Within HSE06 hybrid DFT, CuAl2-type Cr2B is found to have an atomic volume of 9 Å^3/atom. Measurements on Cr2B (I4/mcm) find a volume of 9.67 Å³/atom (diffraction).
Ag8Co (I4/mmm) was studied in EAM (force field) (remark: not the ground state; without LO-TO splitting), where its maximum zone-center phonon frequency (no LO-TO splitting) equals 168 cm^-1.
Within r²SCAN+D3(BJ), C6H12Te2 (P-1) (in the C6H12Se2 lattice) is found to have a calculated VBM–CBM gap of 1.1 eV.
Within DFT-LDA, GeBr4 (C2/c) (at p = 8 GPa) is found to have an atomic volume of 23 Å^3/atom. In the lab, GeBr4 (P21/c) at ambient pressure shows a volume of 34.68 Å³/atom (93 K, diffraction).
Within DFT (PBEsol), YMnRuGe2 (I-4m2) is found to have a unit-cell parameter a of 3.993 Å, a unit-cell parameter c of 10.55 Å, a density ρ of 7.705 g/cc and a mean nearest-neighbor separation of 2.560 Å.
Within r2SCAN meta-GGA, Sc4Sb2PS (P4/mmm) is found to have an electronic density of states near the Fermi level (within about 0.2 eV) of 0.269 states/eV per atom.
TaMoN (P4/nmm) was studied in HSE06 hybrid DFT, where its electronic density of states near the Fermi level (within about 0.2 eV) equals 0.196 states/eV per atom.
Within HSE06 hybrid DFT, Hf4Si2CP (P-3m1) is found to have a formation energy from the elements of -0.8 eV/atom.
Within r2SCAN meta-GGA, Cu2Ga2SiGeSe8 (C2) is found to have a formation energy from the elements of -0.5 eV/atom.
HfGeSi2O8 (P3) was studied in optB88-vdW, where its effective mass of electrons equals 0.92 m₀.
Within DFT (PBEsol), Ca2Pt4AgSb3 (P-4m2) (remark: without LO-TO splitting) is found to have a maximum zone-center phonon frequency (no LO-TO splitting) of 227 cm^-1.
Pb3HgTe4 (P-1) (ordered, space group P-1) was studied in PET-OMat-S (machine-learned potential), where its Debye temperature from elastic constants equals 132.7 K.
Ba2Ag2ZnO2S2 (I4/mmm) was studied in HSE06 hybrid DFT, where its formation energy from the elements equals -1.5 eV/atom.
Within r2SCAN meta-GGA, In7Sn2 (P-31m) is found to have a unit-cell parameter a of 5.884 Å, a unit-cell parameter c of 7.989 Å, a density ρ of 7.217 g/cc and a mean nearest-neighbor separation of 3.298 Å.
Within WC, Al2Fe3Ge (R-3m) (remark: not the ground state) is found to have an electronic density of states near the Fermi level (within about 0.2 eV) of 0.483 states/eV per atom, a spin polarization near EF of -23.18 % and a largest local spin magnetic moment μ_spin of 1.589 Bohr magnetons.
LaMnCoP2 (F222) was studied in r2SCAN meta-GGA (remark: doubtful: it includes the strain energy of another functional's geometry), where its formation energy from the elements equals -1.0 eV/atom.